According to GGA-PBEsol, the zirconium iron germanide Zr2FeGe (#11) has a B0 of 144 GPa. At the r2SCAN+rVV10 level, SiSb2Te4 (R-3m) shows an enthalpy of formation of -0.02 eV/atom. According to BEEF-vdW, Sc2Zr2Ag intermetallic (#139) has a density of states within about 0.2 eV of the Fermi energy of 1.322 states/eV per atom. At the r2SCAN meta-GGA level, the potassium thallium indium bromide K2Tl3InBr6 (#5) (+0.5% biaxial strain in the (001) plane) (remark: without LO-TO splitting) shows a highest phonon wavenumber at q = 0 (without LO–TO splitting) of 126 cm^-1. At the r2SCAN meta-GGA level, ordered AuGaPSb0.5As0.5 (#3) shows an atomic volume of 22.9 Å³/atom. At the RPA@r2SCAN level, ordered Ta0.5Nb0.5As0.5P0.5 (#44) shows an enthalpy of formation of -0.87 eV/atom. At the PET-MAD-S 1.6 (machine-learned potential) level, EuGe2-type BaSi2 (remark: without LO-TO splitting) shows a highest phonon wavenumber at q = 0 (without LO–TO splitting) of 413 cm^-1. When BaSi2 (orthorhombic, Pnma) is measured, the highest zone-centre phonon is 486 cm⁻¹ (film, Raman microscopy). At the r2SCAN meta-GGA level, the magnesium zinc nitride Mg2ZnN2 (#12) shows a lowest zone-center optical phonon frequency (negative if imaginary) of 107.5 cm^-1. At the HSE06 hybrid DFT level, NaAuO2 (Cmcm) shows a computed smallest direct gap of 3.284 eV. At the HSE06 hybrid DFT level, the tungsten ruthenium silicide WRu3Si4 (#146) (remark: without LO-TO splitting) shows a highest phonon wavenumber at q = 0 (without LO–TO splitting) of 450 cm^-1. According to PET-OMat-S (machine-learned potential), ZrIrAl intermetallic (#194) (remark: without LO-TO splitting) has a highest phonon wavenumber at q = 0 (without LO–TO splitting) of 305 cm^-1. According to rVV10, AlFBrI (R3m) has an enthalpy of formation of -1.39 eV/atom. According to r2SCAN meta-GGA, AcSBr (P4/nmm) (+2.4% uniaxial strain along [001], other dimensions held) has a computed band gap of 3.59 eV. At the r2SCAN meta-GGA level, orthorhombic ZnGeN2 (#33) (+2.25% biaxial strain in the (001) plane, other dimensions held) shows an average nearest-neighbor distance of 1.926 Å, a minimum distance from Ge to its nearest neighbors of 1.874 Å and a longest center-to-vertex distance in the Ge coordination polyhedron of 1.892 Å. At the rVV10 level, BN (#187) (+0.5% uniaxial strain along [0001]) shows a computed band gap of 4.29 eV. Measurements on unstrained BN (P-6m2) find an optical gap of 6.04 eV (deep-UV cryogenic micro-photoluminescence of the exciton). According to GGA-PBEsol, the iridium palladium oxide IrPdO4 (#65) has an enthalpy of formation of -0.67 eV/atom. According to MACE-MPA-0 (machine-learned potential), Rb2TeO4 (#139) has an atomic volume of 17.1 Å³/atom. At the GGA-PBEsol level, Zn2SiO4 (#121) (at 3 GPa) shows a computed band gap of 2.68 eV. Experimentally, Zn2SiO4 (willemite, R-3) at ambient pressure has a band gap of 5.4 eV. According to GGA-PBEsol, In3NPAs (#156) (at 2 GPa) has an atomic volume of 22.1 Å³/atom. According to DD-r2SCANH, Ga5AlP2As4 (#146) (+2.4% uniaxial strain along [1-100]) has a computed band gap of 1.54 eV. At the MACE-MPA-0 (machine-learned potential) level, the calcium manganese rhodium phosphide CaMnRhP2 (#119) (+1% uniaxial strain along [100]) shows an atomic volume of 15.7 Å³/atom. According to N12, NaPS2 (#15) has a static relative permittivity of 61.6. According to GW (G₀W₀@r2SCAN), PtS (P42/mmc) (+2% uniaxial strain along [100]) has a computed band gap of 1.29 eV. Experiment gives unstrained PtS (P42/mmc) an optical gap of 0.8 eV (300 K, direct). At the AM05 level, CaAlPO (P63mc) (remark: doubtful: it includes the strain energy of another functional's geometry) shows an enthalpy of formation of -1.87 eV/atom. According to PET-MAD-S 1.6 (machine-learned potential), the lanthanum silver arsenide LaAgAs (#194) has a lowest zone-center optical phonon frequency (negative if imaginary) of 49.98 cm^-1. At the r2SCAN meta-GGA level, the sodium strontium indium fluoride NaSrInF6 (#149) (at 7.5 GPa) (remark: without LO-TO splitting) shows a highest phonon wavenumber at q = 0 (without LO–TO splitting) of 541 cm^-1. At the GGA-PBEsol level, Na2AsInTe4 (#10) shows an enthalpy of formation of -0.43 eV/atom. At the r2SCAN meta-GGA level, Hf2V2W3 (R-3m) shows an intrinsic resistivity at 300 K of 38.4 micro-ohm cm. At the GGA-PBEsol level, TiVN (P3m1) (remark: doubtful) shows a phonon contribution to the basal-plane electrical resistivity at 300 K of 43.81 micro-ohm cm, a 300 K lattice-scattering resistivity along c of 35.73 micro-ohm cm, an electron-phonon mass enhancement parameter λ of 0.184 and a 300 K electron mean free path of 7.316 nm. According to r2SCAN+SOC, the nickel antimonide Ni3Sb (#194) has an atomic volume of 12.6 Å³/atom. Experiment gives Ni3Sb (Pmmn) a volume of 13.02 Å³/atom (diffraction). At the HSEsol level, γ-InSe (R3m) shows a computed smallest direct gap of 1.021 eV. As measured, InSe (R3m) has a smallest direct gap of 1.35 eV (rhombohedral). At the GGA-PBEsol level, Mo4ZnGeC2 (P-6m2) (remark: without LO-TO splitting) shows a highest phonon wavenumber at q = 0 (without LO–TO splitting) of 616 cm^-1.